With GGA-PBE, we obtain for monoclinic SrMgF4 in P2_1 a formation energy of -3.70 eV/atom. Calculations on monoclinic Ca5(BO3)3F in Cm with LAK yield a formation energy of -3.24 eV/atom. Calculations on orthorhombic Bi2ZnB2O7 in Pba2 with r2SCAN meta-GGA yield a formation energy of -1.93 eV/atom. Calculations on triclinic TlSbS2 with r2SCAN-L yield a formation energy of -0.43 eV/atom. Calculations on Cr3Si-type Nb3Al (on the r2SCAN structure) with RPA yield a formation energy of -0.19 eV/atom. When it is measured, the formation enthalpy is -77 kJ/mol (powder, 298 K, Knudsen effusion vapour pressure). With HSE06 hybrid DFT, we obtain for monoclinic MoF5 in C2/m (remark: it relaxed far from the starting structure) a formation energy of -2.58 eV/atom. As measured, MoF5 (C2/m) has a formation enthalpy of -1385 kJ/mol. With BLYP, we obtain for cubic double perovskite Sr2AlNbO6 a formation energy of -3.13 eV/atom. Calculations on MnP-type NiSi in Pnma with vdW-DF-cx yield a formation energy of -0.54 eV/atom. Measurements on it find a formation enthalpy of -0.445 eV/atom. With r2SCAN+rVV10, we obtain for cubic Pd2ZrGa in Fm-3m a formation energy of -0.75 eV/atom. With DFT-LDA, we obtain for tetragonal Na3PS4 in P-421c a formation energy of -0.93 eV/atom. Calculations on B4C in Cm with LAK yield a formation energy of -0.12 eV/atom. In the lab, B4C (R-3m) shows a formation enthalpy of -71 kJ/mol (298 K). Calculations on pyrochlore Nd2Zr2O7 with vdW-DF-cx yield a formation energy of -3.58 eV/atom. Measurements on Nd2Zr2O7 (Fd-3m) find a formation enthalpy of -4122 kJ/mol, or -3.8835 eV/atom (298 K). Calculations on cubic Lu2O3 in Ia-3 with optB86b-vdW yield a formation energy of -3.73 eV/atom. Experiment gives it a formation enthalpy of -1878.2 kJ/mol (298.15 K). With GGA-PBEsol, we obtain for Na2MnGe2Se6 in I4/mcm a formation energy of -0.52 eV/atom. Calculations on NaCl-type CaTe with PBE0 yield a formation energy of -1.87 eV/atom. As measured, it has a formation enthalpy of -263.6 kJ/mol (B1, 298.15 K). Calculations on kagome CsTi3Bi5 with BEEF-vdW yield a formation energy of -0.29 eV/atom.